DFT results

When an aluminum substitutional on gallium in KIn2Ga2 in I4/mmm (25% Al substitution) is calculated with LDA, the mean density of states in a window of roughly ±0.4 eV centred on E_F is 0.317 states/eV per atom.
When the PtPdGe2(0 1 0) surface in Pmc21 (thickness t = 12.3 Å) is calculated with GGA-PBEsol, the nearest-neighbor distance averaged over all atoms is 2.463 Å, the distance between the top and bottom atomic planes of the slab is 10.97 Å and the shortest nearest-neighbor distance is 2.429 Å.
We ran GGA-PBE on a neutral lanthanum vacancy (site 1 of 3) in LaY in R3m (yttrium-rich, 24 atoms/cell) and found that its formation enthalpy is 1.72 eV.
When chalcopyrite magnesium germanium phosphide is calculated with PET-OMat-S (machine-learned potential), the G_H is 33.29 GPa, the E_Hill is 84.94 GPa, the elastic modulus C11 is 100.4 GPa, the elastic modulus C12 is 46.32 GPa, the elastic modulus C13 is 49.23 GPa and the elastic modulus C33 is 80.30 GPa.
We ran GGA-PBE on the Ta2VC3(0 1 0) surface in Immm (thickness t = 4.4 Å) and found that its work function Φ is 3.28 eV.
When a 2D form of alpha-germanium selenide in Pnma (layer number N = 1) is calculated with PW91, the E_vac − E_CBM is 3.44 eV. When GeSe (Pnma) is measured, the electron affinity is 4.27 eV (ionisation energy less the band gap).
When Ta2WMoN4 in P-6m2 is calculated with GGA-PBE, the a is 2.887 Å and the c-axis length is 11.69 Å.
We ran r²SCAN on the tin diselenide(0 0 1) surface in Fd-3m (thickness t = 8.3 Å) and found that its ionization potential is 5.91 eV.
We ran PET-MAD-S 1.6 (machine-learned potential) on the TiMoN2(10-10) surface in P-3m1 (thickness t = 4.9 Å) and found that its E_surf is 1.95 J m⁻².
We ran MACE-MPA-0+D3(BJ) (machine-learned potential) on a tin substitutional on gallium (site 3 of 4) in ordered GaP0.25As0.75 in P3m1 (1/16 substitution) and found that its ΔE_sub is 0.74 eV.
We ran r²SCAN on ordered Al0.75In0.25N in Cm and found that its formation energy from the elements is -1.21 eV/atom.
When the cuprous oxide(1 1 1) surface in Pn-3m (thickness t = 9.9 Å) is calculated with rigid-ion Morse (force field), the E_surf is 0.72 J m⁻².
We ran GGA-PBE on the hafnium oxide(1 0 0) surface in P42/nmc (thickness t = 10.8 Å) and found that its nearest-neighbor distance averaged over all atoms is 2.031 Å, its distance between the top and bottom atomic planes of the slab is 9.398 Å and its shortest nearest-neighbor distance is 2.004 Å.
When the Si2CGe(11-20) surface in R3m (thickness t = 8.4 Å) is calculated with GGA-PBEsol, the E_surf is 0.63 J m⁻².
When a neutral Se vacancy (next to 3 Ge and 3 Sb) in a sheet of Ge2Sb2Se5 (36-atom cell, from the pure elements) is calculated with GGA-PBEsol, the formation enthalpy is 2.04 eV.
When ilmenite-type MgSnO3 in R-3 is calculated with GGA-PBE, the formation energy from the elements is -2.06 eV/atom.